First-principles data

Calculations on Ge3Si3N8 in R3 with PBE yield a conduction-band effective mass of 0.35 m0.
Calculations on cubic SrTiO₃ in No. 221 (+2% equibiaxial strain in (001), other strain components zero) with HSE06 yield a theoretical electronic band gap of 3.06 eV. Experimentally, unstrained SrTiO3 (perovskite, Pm-3m) has a band gap of 3.1 eV (indirect).
Calculations on Sn2S3Se in Cm (+1.5% biaxial strain in the (100) plane) with HSE06@PBE yield a theoretical Eg^dir of 1.813 eV.
With PET-OMat-S (machine-learned potential), we obtain for Li1 S1 Sc1 Te1 in No. 25 (remark: without LO-TO splitting) a highest Γ-point phonon frequency of 390 cm⁻¹.
Calculations on Pt1 S4 Sn1 in No. 164 with rev-vdW-DF2 yield a compression modulus of 43 GPa.
With PBE+U, we obtain for Hg1 O10 V4 in No. 12 a V/N of 14.0 Å^3/atom.
Calculations on RuCoNi in I4mm with PBEsol yield a direction-averaged ρλ of 5.211 10⁻¹⁶ Ω m², an in-plane ρ0 × λ (⊥ c) of 4.497 10⁻¹⁶ Ω m² and a ρ × λ parallel to the c axis of 7.639 10⁻¹⁶ Ω m².
With PBE+D3(BJ), we obtain for Al1 Ga1 P2 in No. 26 (uniaxial strain ε = +2.4% along [001]) a harmonic mean of the directional hole effective masses of 0.339 m0.
With PBEsol, we obtain for La2 Ni1 O4 in No. 139 a V/N of 13.8 Å^3/atom. As measured, La2 Ni1 O4 (I4/mmm) has a volume of 13.52 Å³/atom (diffraction).
Calculations on Ge3 Si5 Sn2 in No. 160 (+1.5% equibiaxial strain in (0001), other strain components zero) with GFN1-xTB (tight binding) yield a ΔE vs. the undeformed cell of 5.103 meV/atom and an average in-plane stress (σxx + σyy)/2 (tensile > 0) of 2.233 GPa.
With r2SCAN, we obtain for rock-salt SrTe in Fm-3m (-3.6% biaxial strain in the (111) plane, other dimensions held) a theoretical electronic band gap of 1.77 eV. When unstrained SrTe (Fm-3m) is measured, the smallest direct gap is 3.6 eV (optical spectroscopy).
Calculations on Ti2Ta2VN5 in I4mm with PBEsol yield an E_f of -1.47 eV/atom.
With SCAN, we obtain for Ge1 O6 Si2 in No. 5 (remark: doubtful: it includes the strain energy of another functional's geometry) an E_f of -2.63 eV/atom.
Calculations on Mo1 Si4 Ti1 in No. 22 with rev-vdW-DF2 yield a theoretical electronic band gap of 0.00 eV.
With SCAN, we obtain for Ga1 N2 Sc1 in No. 115 a V/N of 12.9 Å^3/atom.
With PBE+U, we obtain for ilmenite TiFeO3 in R-3 a lattice parameter a of 5.172 Å and a lattice parameter c of 14.10 Å. Measurements on it find a = 5.088, c = 14.18 Å (ilmenite, 298 K, neutron diffraction).
With LDA, we obtain for Al1 In5 Li6 in No. 156 (2.5 GPa) a V/N of 17.2 Å^3/atom.
Calculations on CdHgS2 in P3m1 (+1.5% biaxial strain in the (0001) plane, other dimensions held) with PBE0@PBE yield a theoretical electronic band gap of 1.80 eV.
Calculations on Ga4 S1 Se2 Te1 in No. 156 ((0001)-plane biaxial strain: -1.5%) with PBE+D3(BJ) yield a ΔE vs. the undeformed cell of 4.075 meV/atom and an average in-plane stress (σxx + σyy)/2 (tensile > 0) of -1.685 GPa.
Calculations on Mo1 Re1 S4 in No. 187 (1 GPa) with rVV10 yield a lattice parameter a of 3.227 Å, a lattice parameter c of 12.06 Å, a mass per unit volume of 6.266 g/cc, a mean nearest-neighbor separation of 2.428 Å and a mean bond length between the Mo site and its 6 nearest neighbours of 2.438 Å.
Calculations on In3 P1 Sb2 in No. 119 ((001)-plane biaxial strain: +1%) with PBE+D3(BJ) yield a V/N of 32.3 Å^3/atom.
With PBEsol, we obtain for a 2D form of Se6 Sn1 Ti1 Zr1 a conduction band minimum below the vacuum level of 5.39 eV.
With PBE, we obtain for Al3 Ru3 Ta2 in No. 47 a mass per unit volume of 10.19 g/cc, a mean nearest-neighbor separation of 2.664 Å, a lattice parameter a of 3.097 Å, a b-axis lattice constant of 4.385 Å, a lattice parameter c of 8.950 Å and a mean bond length between the Al site and its 12 nearest neighbours of 2.843 Å.
Calculations on Al2 Hf1 O6 Pb1 in No. 123 (in the BaAl₂HfO₆ lattice) with PBEsol yield a theoretical Eg^dir of 2.837 eV.
With PBE, we obtain for cubic perovskite CsSnI₃ a theoretical Eg^dir of 0.502 eV.
Calculations on Al2AsSb in P3m1 with PBEsol yield a minimum optical phonon frequency ω_min at the Γ point (imaginary modes negative) of 55.05 cm⁻¹.
Calculations on Co1 O6 Sr2 Ti1 in No. 123 (uniaxial strain ε = +3% along [001]) with PBEsol (remark: doubtful: the k-mesh, or the interpolation on it, may be too coarse) yield a largest single-site spin moment (m_max) of 1.292 μB.
With LAK, we obtain for InAlN2 in Cm (+1.2% uniaxial strain along [010]) (remark: doubtful) a harmonic mean of the directional hole effective masses of 0.612 m0.
Calculations on Ir1 Si1 in No. 198 with PET-MAD-S 1.6 (machine-learned potential) (remark: without LO-TO splitting) yield a highest Γ-point phonon frequency of 332 cm⁻¹.
With PBEsol+U, we obtain for Co1 O4 S1 in No. 63 (4.5 GPa) a V/N of 10.4 Å^3/atom. Experiment gives Co1 O4 S1 (Pnma) at ambient pressure a volume of 11.45 Å³/atom (diffraction).
With SevenNet-0 (machine-learned potential), we obtain for Al5P2As3 in R3m a minimum optical phonon frequency ω_min at the Γ point (imaginary modes negative) of 54.69 cm⁻¹.
With PBE, we obtain for HfZrNi2Sn2 in R3m (+4.5% biaxial strain in the (11-20) plane) a ΔE vs. the undeformed cell of 51.72 meV/atom and an average in-plane stress (σxx + σyy)/2 (tensile > 0) of 8.884 GPa.